First-principles data

When the (11-20) surface of Rb2LiAlF6 [P-3m1] (5.9 Å film) is calculated with r²SCAN, the CBM depth below vacuum is 0.90 eV.
We ran GGA-PBEsol on a neutral Ba vacancy in BaSrZn2 [R3m] (28-atom cell, from the pure elements) and found that its E_f is 1.65 eV.
We ran GGA-PBEsol on a (100)-oriented film of SrZnAsF (about 8 Å thick, with Bi for the outermost As) (remark: doubtful: the gap is so narrow that the bands may be crossed or inverted) and found that its calculated E_gap is 0.08 eV.
When In(Nb) in cubic NbO [Pm-3m] (1 in 12) is calculated with GGA-PBEsol, the density of states within about 0.4 eV of the Fermi energy is 0.367 states/eV per atom.
We ran optB88-vdW on Zn2CdO3 [Cmc21] (remark: doubtful: it includes the strain energy of another functional's geometry) and found that its alloy formation enthalpy from the P63mc parent compounds ZnO and CdO is -0.799 meV/atom.
When TaPt [Pmma] is calculated with r²SCAN, the formation energy is -0.69 eV/atom.
We ran r²SCAN on the (11-20) surface of BaPd2Ge [R-3m] (8.7 Å film) and found that its density of states within about 0.2 eV of the Fermi energy is 0.815 states/eV per atom.
When the (010) monoclinic ordered Sc2S2.5Se0.5 surface [C2/m] (7.4 Å film) is calculated with GGA-PBEsol, the surface energy per unit area is 0.70 J/m².
We ran r²SCAN on Mo(W) in tetragonal Sc2WRh9 [P4/mmm] (1 in 4) and found that its a is 3.868 angstrom, its c-axis lattice parameter is 11.67 angstrom, its average bond length at the dopant site (12 nearest neighbors) is 2.693 angstrom and its atomic volume change ΔΩ/Ω0 is -0.032 %.
When Hf(Cu) in trigonal Cu2Al3 [P-3m1] (1 in 12) is calculated with HSE, the density of states within about 0.4 eV of the Fermi energy is 0.219 states/eV per atom.
When the (110) monoclinic In2HfCl2Br4 surface [C2/m] (11.7 Å film) is calculated with r²SCAN, the surface energy per unit area is 0.04 J/m².
We ran HSE on the (100) surface of Cs2ZrCl4Br2 [C2/m] (12.8 Å film) and found that its average nearest-neighbor distance is 2.758 angstrom, its vertical distance between the film's topmost and bottommost nuclei is 10.96 angstrom and its smallest interatomic separation is 2.457 angstrom.
We ran r²SCAN on monoclinic Sc5SiS5 [C2/m] and found that its S–neighbour distance averaged over the 4 closest atoms is 2.617 angstrom.
When Ti2FeIr [P4/mmm] is calculated with PBEsol+DMFT, the largest persistent d-electron local moment in the paramagnet is 0.632 μB and the largest instantaneous d-shell moment m_inst is 1.774 μB.
We ran HSE on CuAl2-type FeGe2 and found that its density of states within about 0.4 eV of the Fermi energy is 0.223 states/eV per atom, its spin polarization around the Fermi energy is 31.46 % and its largest atomic spin magnetic moment is 2.543 μB. When it is measured, the ordered moment is 1.2 μB (for Fe).
When the (100) surface of Ta2Rh3 [Fdd2] (9.4 Å film) is calculated with v2-sregTM, the work function is 4.79 eV.